DFT results

Crystal & Space group & Case & Functional & Remark & Result & measured \\
\hline
Cs₂FI & R3̄m & 1.5 GPa & PBE & - & a 4.633 Å; lattice constant c 24.54 Å; density 4.497 g cm⁻³; mean nearest-neighbor separation 3.238 Å; shortest Cs nearest-neighbour distance 3.085 Å; first-shell Cs bond distance (max.) 3.085 Å & - \\
Ti-V compound TiV & Pmmn & - & PBEsol & - & V/N 14.7 Å³/atom & - \\
TiNb2TaSi4 & Pmm2 & +2% uniaxial strain along [100], other dimensions held & PBEsol & - & mean nearest-neighbor separation 2.616 Å; shortest Si nearest-neighbour distance 2.591 Å; first-shell Si bond distance (max.) 2.973 Å & - \\
monoclinic In₂Ge₂O₇ & - & 7.5 GPa & mBJ & - & calculated lowest direct band-gap energy E_dir 4.456 eV & In2Ge2O7 (C2/m) at ambient pressure: band gap = 4.43 eV \\
metacinnabar (HgS) & - & - & PBE+D3(BJ) & - & ΔE (vs. P3221 phase) 22.80 meV per atom & - \\
orthorhombic Ni₃Sb & - & - & PBE & - & a 4.284 Å; lattice parameter b 5.332 Å; lattice constant c 4.545 Å; density 9.528 g cm⁻³; mean nearest-neighbor separation 2.591 Å; shortest Ni nearest-neighbour distance 2.585 Å & a = 4.301, b = 5.35, c = 4.526 Å (diffraction, on the paper's own axes) \\
magnesium aluminum oxide (MgAl₂O₄) & R3m & - & HSE06@PBE & - & calculated E_gap 6.43 eV & - \\
ordered PdNiGe₀.₅Si₁.₅ & Pm & [010], [100] shear strain component = +3% & PBE & - & density of states N(E) averaged over approximately E_F ± 0.2 eV 0.299 states/eV per atom; E(ε) − E(0) 3.500 meV per atom; shear stress component 2.654 GPa & - \\
GaAlAs2 & P3m1 & - & GFN1-xTB (tight binding) & - & B_0 61 GPa & - \\
orthorhombic SiSe2 & Ibam & +1% biaxial strain in the (100) plane & r2SCAN+rVV10 & - & electron effective mass m* 0.69 m_e & - \\
SrFe2P4O14 & P-1 & -1.5% biaxial strain in the (001) plane & PBEsol & not the ground state & V/N 12.1 Å³/atom & unstrained SrFe2P4O14 (P-1): volume = 12.15 Å³/atom (298 K, diffraction) \\
ordered Hf₀.₂₅Zr₀.₂₅Ti₀.₅O₂ & Pm & biaxially strained by +1% in the (001) plane & PBE & - & a 4.794 Å; lattice parameter b 3.161 Å; lattice constant c 9.402 Å; density 5.751 g cm⁻³; mean nearest-neighbor separation 2.002 Å; shortest O nearest-neighbour distance 1.923 Å & - \\
PbBi2Te4 & I-4m2 & at 3 GPa & PBE & - & V/N 34.5 Å³/atom & - \\
K₂SiO₃ & Cmc2₁ & - & HSE06@PBE & - & calculated lowest direct band-gap energy E_dir 5.681 eV & - \\
lead tin selenide (Pb₄SnSe₅) & I4/mmm & +0.8% strain applied along the [001] axis & PBE & - & strain averaged over the two transverse directions -0.074 % & - \\
rocksalt WC & - & - & LDA & - & B_0 409 GPa & WC (hexagonal, P-6m2): bulk modulus = 439 GPa \\
Hf-Ta-Fe compound HfTaFe₄ & P6₃mc & biaxially strained by +1.5% in the (0001) plane & PBE & - & a 4.936 Å; lattice constant c 7.863 Å; density 11.66 g cm⁻³; mean nearest-neighbor separation 2.563 Å; shortest Hf nearest-neighbour distance 2.828 Å; first-shell Hf bond distance (max.) 3.008 Å & - \\
γ-AgI & - & - & r2SCAN & doubtful: it includes the strain energy of another functional's geometry & ΔE_f -0.42 eV per atom & formation enthalpy = -14.91 kcal/mol (zinc blende (γ)) \\
CrFeO3 & R3c & - & rigid-ion Morse (force field) & - & arithmetic mean of the Voigt and Reuss shear moduli 114.2 GPa; Hill-averaged Young's modulus 294.7 GPa; isotropic Poisson ratio (VRH) 0.290; polycrystalline longitudinal sound velocity 8.488 km/s; transverse sound velocity v_t of the polycrystalline aggregate 4.620 km/s; Debye temperature derived from elastic moduli 720.2 K & - \\
Fe-Co-Pt compound Fe₆CoPt & P4/mmm & - & PBE & doubtful: it includes the strain energy of another functional's geometry & ΔE_f -0.05 eV per atom & - \\
tin zinc selenide (Sn₄ZnSe₅) & I4/mmm & 1 GPa & r2SCAN & - & a 4.206 Å; lattice constant c 29.40 Å; density 5.969 g cm⁻³; mean nearest-neighbor separation 2.674 Å; shortest Se nearest-neighbour distance 2.478 Å; first-shell Se bond distance (max.) 3.283 Å & - \\
cesium bismuth molybdenum oxide (CsBiMo₂O₈) & P3̄m1 & with the lattice vectors of CsInMo₂O₈ & PBEsol & - & electron effective mass m* 1.23 m_e & - \\
cadmium bismuth chloride (Cd₂BiCl) & P6̄m2 & - & r2SCAN & doubtful: it includes the strain energy of another functional's geometry & ΔE_f -0.37 eV per atom & - \\
Al3PN2 & Cmc21 & -4.5% uniaxial strain along [001], other dimensions held & PBE & - & mean nearest-neighbor separation 1.966 Å; shortest N nearest-neighbour distance 1.884 Å; first-shell N bond distance (max.) 1.938 Å & - \\